DFT results

Crystal	Symmetry	System	measured	Functional	Remark	Result
DyMnAl	Imma	-	-	r2SCAN, from the Fermi surface	-	mean plasma energy ħω_p 3.69 eV
Bi4As2Se3	P-3m1	-	-	HSE06+D3	-	V/N 27.0 Å³/atom
ZrTe5	Cmcm	-	-	r2SCAN+rVV10	-	bulk modulus K 25 GPa
Ga3Fe2Mn	P4/mmm	-	-	r2SCAN	-	average energy of a set of vacancies 0.86 eV
PmHO	R-3m	-	-	vdW-DF3-opt2	-	ρ_calc 6.38 g/cc; decomposition energy (negative if stable) -30 meV per atom
Ti4Bi2NaKO12	Amm2	-	-	r2SCAN	-	ΔHf -2.66 eV per atom
CdCaO2	Pnma	-	Cd0.5Ca0.5O (alloy, Fm-3m): optical gap = 2.83 eV	HSE06	-	calculated minimum direct energy gap 2.12 eV; calculated band gap in the presence of spin-orbit coupling 2.02 eV
TiPt2Cu	P4/mmm	(212) surface	-	r2SCAN+rVV10	-	vacuum work function 4.69 eV
Nb4CuSr23O32	Cm	-	-	r2SCAN	-	bulk modulus K 89 GPa
Bi4Cu4W7O29(SeO3)	P1	(110) surface	-	r2SCAN	-	specific surface energy 0.49 J/m^2
Fe31Ba	Fm-3m	-	-	r2SCAN	-	net magnetic moment μ 2.55 μB per atom
Ga6Pt4Th	P-6m2	-	-	r2SCAN	-	shear modulus μ 45 GPa; Young modulus 124 GPa
CdHg2Te3	Cc	Cl at an interstitial site	-	a hydrogen-like model (on r2SCAN+rVV10's band mass)	a hydrogen-like estimate	depth of the defect donor level from the conduction band edge (HSE06 hybrid functional) 0.00 eV; HSE06-calculated depth ΔE of the deepest defect level from the closer of Ec and Ev 0.00 eV
SnSi2O6	C2/c	Al at an interstitial site	-	r2SCAN, against HSE06's band edges	-	depth of the deepest CTL from the closest band edge 2.15 eV
AgTmSi	P-62m	-	-	r2SCAN	-	ρ_calc 8.79 g/cc; decomposition energy (negative if stable) -41 meV per atom; total DOS at the Fermi energy 0.13 per eV per atom
V7CoBi8O32	P1	-	-	r2SCAN	-	shear modulus μ 37 GPa; Young modulus 97 GPa
La5RuTe4	I4/m	-	-	r2SCAN+rVV10	-	net magnetic moment μ 0.00 μB per atom
W7Ta24Zr	Fm-3m	-	-	r2SCAN	-	shear modulus μ 64 GPa; Young modulus 175 GPa
NbMnO4	P-1	-	-	r2SCAN	-	maximum on-site magnetic moment 3.23 μ_B; spontaneous magnetization 0.00 T; energetic preference for ferromagnetism over the lowest-lying alternative ordering -26 meV per magnetic atom
Ge3TcS8F48	C2/m	-	-	HSE06	-	calculated bandgap energy 4.30 eV
GaZnPt	Pnma	-	-	r2SCAN	-	ΔHf -0.55 eV per atom
C2S2F4	Pbca	-	-	HSE06+D3	-	calculated minimum direct energy gap 4.72 eV; ρ_calc 2.14 g/cc; decomposition energy (negative if stable) 284 meV per atom
Cu3La3Sb4	I-43d	-	-	the study of doping limits (r2SCAN, against HSE06's band edges)	-	n-type pinning energy below the CBM 0.06 eV; VBM-referenced Fermi energy at the hole-doping limit -0.56 eV
Cu3PtLa4	Pm	-	-	r2SCAN	-	net magnetic moment μ 0.00 μB per atom
CuC3N7H2	P21/c	-	-	r2SCAN+rVV10	-	ρ_calc 2.59 g/cc; decomposition energy (negative if stable) 245 meV per atom; atomisation energy per atom 4.90 eV per atom
Ni2Si	Pnma	(210) surface	-	r2SCAN	-	molecular CO2 adsorption energy (DFT, r2SCAN) -0.13 eV
hexagonal Li2O2	P63/mmc	-	density = 2.31 g/cm³	r2SCAN	-	ρ_calc 2.39 g/cc; decomposition energy (negative if stable) -38 meV per atom; atomisation energy per atom 3.72 eV per atom
SnGd2	P63/mmc	-	-	r2SCAN	-	bulk modulus K 60 GPa
FeHf2Ge2	C2/m	-	-	r2SCAN	-	V/N 16.7 Å³/atom
In2Ca3As4	Pnnm	-	-	r2SCAN	-	V/N 25.9 Å³/atom
NiGaSi	F-43m	-	-	r2SCAN	-	ΔHf -0.35 eV per atom
InPdLu	P-62m	-	-	r2SCAN	-	ΔHf -0.86 eV per atom